First-principles data

Task: estimate the r2SCAN result for Fe8CoRuRh6 in Pm-3m.
Answer: largest atomic moment 3.40 μB, magnetisation 1.99 T, size of the spin polarisation at Fermi level 71 % and lead of parallel spins over the best other order 125 meV per magnetic atom

Task: estimate the r2SCAN result for Ca₃Ti₃Cu₄ in Amm2.
Answer: energy of formation -0.03 eV per atom

Task: estimate the derived from diffusion Monte Carlo on cohesion (with LDA's fixed nodes) and from the RPA on formation and cohesion (on r2SCAN's orbitals) result for AlSiSe₃ in P3̄1m.
Answer: shortfall of the RPA's cohesive energy 0.21 eV per atom

Task: estimate the r2SCAN result for KClO₃ in P3m1.
Answer: energy of formation -0.77 eV per atom
Experiment gives KClO3 (P21/m) a formation enthalpy of -397.7 kJ/mol, or -0.8244 eV/atom (298.15 K, National Bureau of Standards evaluation of thermochemical measurements).

Task: estimate the PBEsol against the same structure relaxed again result for pyrite-type OsTe₂ (compare: structure).
Answer: energy in PBEsol above the lower structure in its try's report -4 meV per atom

Q: What does r2SCAN give for NaCuSn₂F₁₀·2H₂O in P1?
A: The bulk modulus is 19 GPa.

Task: estimate the HSE06 result for VO2(B) in C2/m (remark: the magnetic order is undecided).
Answer: net moment 0.00 μB per atom

Task: estimate the r2SCAN+rVV10 result for La₂BiS₅ in P1̄.
Answer: density 5.39 g/cm³, energy above competing phases 86 meV/atom and cohesive energy 4.97 eV/atom

Q: What does r2SCAN give for BaNdCuO₂(BO₃) in P4bm (remark: 4f moments left out)?
A: The largest atomic moment is 0.51 μB, the magnetisation is 0.00 T and the lead of parallel spins over the best other order is -79 meV per magnetic atom.

Task: estimate the r2SCAN result for hollandite TiO2 in I4/m.
Answer: density 3.45 g/cm³, energy above competing phases 65 meV/atom and cohesive energy 6.72 eV/atom
Experimentally, it has a density of 3.46 g/cm³ (hollandite TiO2(H)). Experimentally, TiO2 (rutile, P42/mnm) has a cohesive energy of 6.6 eV per atom.

Q: What does r2SCAN give for CoSn₂Si₂ in Pmmn?
A: The net moment is 0.00 μB per atom.

Q: What does r2SCAN+rVV10 give for AlSn₃Sb₃ in P3̄m1?
A: The volume is 32.9 Å³ per atom.

Task: estimate the r2SCAN+rVV10 result for HfWO₅ in Cc.
Answer: net moment 0.00 μB per atom

Task: estimate the r2SCAN result for In4Si in P-3m1.
Answer: net moment 0.00 μB per atom

Task: estimate the r2SCAN result for NiMnO₃ in R3c.
Answer: energy of formation -1.68 eV per atom

Task: estimate the r2SCAN+rVV10 result for MnGaAlS₄ in P3m1.
Answer: density 3.24 g/cm³, energy above competing phases 33 meV/atom and cohesive energy 4.27 eV/atom

Q: What does r2SCAN give for V₃Mn₂C₄ in P3̄m1?
A: The computed band gap is 0.00 eV.

Task: estimate the r2SCAN result for ZrRh₂Pt₅Al₄ in I4/mmm.
Answer: volume 14.6 Å³ per atom

Task: estimate the r2SCAN result for Nb₅CrC₅ in Cm.
Answer: volume 11.9 Å³ per atom

Q: What does r2SCAN+U give for SrNiHf₂O₆ in P2₁/m?
A: The energy of formation is -3.23 eV per atom.

Task: estimate the r2SCAN result for Ga₂TaO₃ in P4/nmm.
Answer: net moment 0.00 μB per atom

Q: What does PBEsol give for V₄Pd₅Cu in P4/m?
A: The energy of formation is -0.19 eV per atom.

Q: What does PBEsol give for Pd₂NiIn (211) in Fm3̄m (no spin)?
A: The work function is 4.70 eV.

Q: What does GW (G0W0 from r2SCAN) give for Rb₆As₂TeSe₃S₄ in P1̄?
A: The computed band gap is 3.42 eV.

Q: What does r2SCAN give for FeAlB in I41/amd?
A: The largest atomic moment is 1.57 μB, the magnetisation is 0.58 T, the size of the spin polarisation at Fermi level is 22 % and the lead of parallel spins over the best other order is 45 meV per magnetic atom.

Q: What does r2SCAN give for the (21-34) surface of Gd3InO6 in R-3?
A: The surface energy is 1.24 J/m².

Task: estimate the r2SCAN+rVV10 result for SnS₃ in P2₁/m.
Answer: volume 25.0 Å³ per atom

Task: estimate the r2SCAN result for Cr₂Cu₅Ga₃ in Pmmm.
Answer: net moment 0.00 μB per atom

Task: estimate the r2SCAN result for Mn2Pd in Cmcm.
Answer: shear modulus 37 GPa and Young's modulus 101 GPa

Q: What does HSE06 give for MgNi₇Co₂O₈(BO₃)₂ in P2/m?
A: The volume is 9.3 Å³ per atom.

Q: What does r2SCAN+rVV10 give for LaSi₃As₅ in P1?
A: The volume is 23.9 Å³ per atom.

Task: estimate the r2SCAN result for ScHf₅Nb₂Mn₈Fe₃ in P6̄m2.
Answer: volume 15.9 Å³ per atom